Co2FeSi (space group Pm-3m) / MS2 / density of states within about 0.4 eV of the Fermi energy: 0.480 states/eV per atom / spin polarization around the Fermi energy: -34.25 % / maximum site-projected spin moment: 3.075 Bohr magnetons [experiment: Co2FeSi (L2_1 full Heusler, Fm-3m): ordered moment 2.6 μB (for Fe, 300 K, XMCD at L2)]
La₂TiIr₄Ge₃ (lanthanum titanium iridium germanide) (space group P4̄m2, no. 115) / SCAN+rVV10 / density of states within about 0.4 eV of the Fermi energy: 0.646 states/eV per atom
TiIr₂ intermetallic (space group Pnma, no. 62) / LDA / density of states within about 0.4 eV of the Fermi energy: 0.651 states/eV per atom
Zr4RuN2 (space group Cmcm), Sc substituting for Zr (next to 2 N and 2 Ru), 1 in 16 / r2SCAN+SOC / density of states within about 0.4 eV of the Fermi energy: 0.454 states/eV per atom
L12 AuCu3 (space group Pm-3m), Ca substituting for Cu, 1 in 24 / PBEsol / density of states within about 0.4 eV of the Fermi energy: 0.308 states/eV per atom
Sc6Sn2Si (space group P31m), Y substituting for Sc (12-fold site), 1 in 18 / HISS / density of states within about 0.4 eV of the Fermi energy: 0.744 states/eV per atom
Ta2Si (space group I4/mcm), Ti substituting for Si, 1 in 8 / r2SCAN+SOC / density of states within about 0.4 eV of the Fermi energy: 0.645 states/eV per atom
A15 Nb₃Au, antimony dopant on a niobium site, with 4.17% antimony / PBEsol / density of states within about 0.4 eV of the Fermi energy: 1.069 states/eV per atom
CaCu₂AlS₄ (calcium copper aluminum sulfide) (space group I4̄2m, no. 121), cadmium dopant on an aluminum site, on 1 of 4 sublattice sites / PBEsol / density of states within about 0.4 eV of the Fermi energy: 0.320 states/eV per atom
Sc₃Rh₄Zn intermetallic (space group R3̄m, no. 166) / r2SCAN+D3(BJ)-ATM (remark: doubtful: the k-mesh, or the interpolation on it, may be too coarse) / density of states within about 0.4 eV of the Fermi energy: 0.303 states/eV per atom
LaWN₂ (lanthanum tungsten nitride) (space group C2/m, no. 12) / LAK / density of states within about 0.4 eV of the Fermi energy: 0.322 states/eV per atom
BaAl₂Ge₂ (barium aluminum germanide) (space group Fmmm, no. 69) / PBEsol / density of states within about 0.4 eV of the Fermi energy: 0.243 states/eV per atom / VRH shear modulus G: 27.45 GPa / Young's modulus E in the Hill approximation: 69.60 GPa / Poisson's ratio (Hill): 0.268 / polycrystalline longitudinal sound velocity: 4.188 km/s / shear sound speed (polycrystalline): 2.359 km/s
Mg2Pd3Cu3 (space group Pmmm) / HSE03 / density of states within about 0.4 eV of the Fermi energy: 0.196 states/eV per atom
Ti₁₂ZnGa₃ intermetallic (space group P4/mmm, no. 123) / BEEF-vdW / density of states within about 0.4 eV of the Fermi energy: 1.171 states/eV per atom
W2MoCrC3N (space group P1) / HSE06 / density of states within about 0.4 eV of the Fermi energy: 0.204 states/eV per atom
Mg₂Sc₂Au₂AgZn (space group P4̄m2, no. 115), neutral silver on the gold site (site 2 of 2), supercell of 32 atoms / PBEsol / density of states within about 0.4 eV of the Fermi energy: 0.528 states/eV per atom
Mg₃Ag₄Al intermetallic (space group R3̄m, no. 166), neutral magnesium on the aluminum site, supercell of 32 atoms / HSE06 / density of states within about 0.4 eV of the Fermi energy: 0.238 states/eV per atom
NbMn₈Ru₃ intermetallic (space group P3m1, no. 156), neutral ruthenium on the manganese site (site 2 of 4), supercell of 36 atoms / SCAN+rVV10 / density of states within about 0.4 eV of the Fermi energy: 1.033 states/eV per atom
TaW3N4 (space group P-6m2), C substituting for N (next to 3 Ta and 3 W), 1 in 16 / HSE06 (remark: doubtful: the cell isn't fully relaxed) / density of states within about 0.4 eV of the Fermi energy: 0.233 states/eV per atom
CrAl₇ intermetallic (space group Fm3̄m, no. 225), neutral nitrogen interstitial, supercell of 32 atoms / MS1 / density of states within about 0.4 eV of the Fermi energy: 0.376 states/eV per atom / spin polarization around the Fermi energy: -1.36 % / maximum site-projected spin moment: 3.206 Bohr magnetons
Ta₂Se (tantalum selenide) (space group P4/nmm, no. 129), antimony dopant on a tantalum site (13-fold site), with 12.5% antimony / OFR2 (remark: doubtful: the average over energy may be far from the value at the Fermi level itself, and can even change the other way) / density of states within about 0.4 eV of the Fermi energy: 0.520 states/eV per atom
Ti₂WMoTe₈ (titanium tungsten molybdenum telluride) (space group Pmm2, no. 25), neutral lithium interstitial, supercell of 24 atoms / HSE06 / density of states within about 0.4 eV of the Fermi energy: 0.303 states/eV per atom
V₃Cr₅ intermetallic (space group Im3̄m, no. 229), neutral chromium vacancy (next to 8 Cr), supercell of 32 atoms / HLE17 / density of states within about 0.4 eV of the Fermi energy: 1.006 states/eV per atom
Rh₂NiAl intermetallic (space group P4/mmm, no. 123), neutral nitrogen interstitial, supercell of 32 atoms / PBEsol / density of states within about 0.4 eV of the Fermi energy: 0.895 states/eV per atom